Calculated properties

Calculations on tetragonal HgInAlTe₄ (space group I4̄) with PBEsol yield a reciprocal of the direction-averaged inverse hole effective mass of 0.193 m₀.

With WC, we obtain for rhombohedral Sc₅AlN₆ (space group R32) a reciprocal of the direction-averaged inverse hole effective mass of 0.381 m₀.

In experiments on WSe2 (monolayer, P63/mmc), the hole mass is 0.45 m_e (monolayer, temperature dependence of Shubnikov-de Haas oscillation amplitude). Calculations on 2H-WSe₂ (space group P6₃/mmc) ((0001) biaxial strain, ε = +0.75%) with r2SCAN yield a reciprocal of the direction-averaged inverse hole effective mass of 0.799 m₀.

With PBE, we obtain for tetragonal YSc₂AlN₄ (space group I4̄m2) a reciprocal of the direction-averaged inverse hole effective mass of 0.348 m₀.

With optB88-vdW, we obtain for monoclinic InTeI (space group P2₁/c) (same cell size and shape as AuTeI) a reciprocal of the direction-averaged inverse hole effective mass of 0.491 m₀.

With PBE+D3(BJ), we obtain for rhombohedral Bi₂Sb₂Se₃Te₃ (space group R3m) ((0001) biaxial strain, ε = -2%) (remark: doubtful: the gap is so narrow that the bands may be inverted) a reciprocal of the direction-averaged inverse hole effective mass of 0.241 m₀.

With r2SCAN, we obtain for TlO4Cl (space group F-43m) (remark: doubtful) a reciprocal of the direction-averaged inverse hole effective mass of 3.426 m₀.

With PBEsol, we obtain for cubic perovskite KPbBr3 (space group Pm-3m) a reciprocal of the direction-averaged inverse hole effective mass of 0.126 m₀.

Calculations on HfZrGe2O8 (space group Pm) with PBE yield a reciprocal of the direction-averaged inverse hole effective mass of 1.830 m₀.

With PBEsol, we obtain for LaYSc2O6 (space group Pm) (remark: doubtful) a reciprocal of the direction-averaged inverse hole effective mass of 2.263 m₀.

With PBE, we obtain for Sr2HfTiO6 (space group P4/m) (-0.75% biaxial strain in the (001) plane) a reciprocal of the direction-averaged inverse hole effective mass of 1.264 m₀, a strain energy of 1.517 meV/atom and a direction-averaged in-plane stress σip (positive for tension) of -2.265 GPa.

Calculations on Li3Sb (space group Fm-3m) (+2.4% biaxial strain in the (111) plane) with PBE yield a reciprocal of the direction-averaged inverse hole effective mass of 0.282 m₀, a strain energy of 5.319 meV/atom and a direction-averaged in-plane stress σip (positive for tension) of 2.068 GPa.